First-principles data

Bi3 K4 Pb3 Se10 in C2/m; the learned potential PET-MAD, at its own relaxed structure and not DFT's; MLIP-relaxed volume: 30.66 A^3/atom; MLIP formation energy (MLIP-relaxed structures): -0.865 eV/atom; ML-potential decomposition energy (negative if stable, all structures relaxed with the same potential): 19 meV/atom
TiBe3 in R-3m; PBE; formation energy: -0.20 eV/atom
KMg2(CO3)2(HCO3)·2H2O in P1; PBE0; computed direct band gap: 7.19 eV; density ρ: 2.37 g/cm^3; formation energy with respect to competing phases: 71 meV/atom
I4 N2 Sr1 Zr2 in P21/m; r²SCAN+rVV10; density ρ: 4.86 g/cm^3; formation energy with respect to competing phases: 48 meV/atom; cohesive energy E_c: 4.97 eV/atom
cesium hexafluorogermanate in P42/mnm; r²SCAN+rVV10; formation energy: -2.98 eV/atom
Cu9 Ga8 La2 in R-3m; r2SCAN; magnetization M: 0.00 μ_B/atom
Ca1 Pd1 Sn2 in Cmcm; r2SCAN; density ρ: 6.86 g/cm^3; cohesive energy E_c: 3.86 eV/atom; DOS at the Fermi level: 0.31 per eV per atom
lithium disilicate in Ccc2; PBE; formation energy: -2.62 eV/atom [measured: formation enthalpy = -2560 kJ/mol (powder, 298.15 K, hydrofluoric acid solution calorimetry)]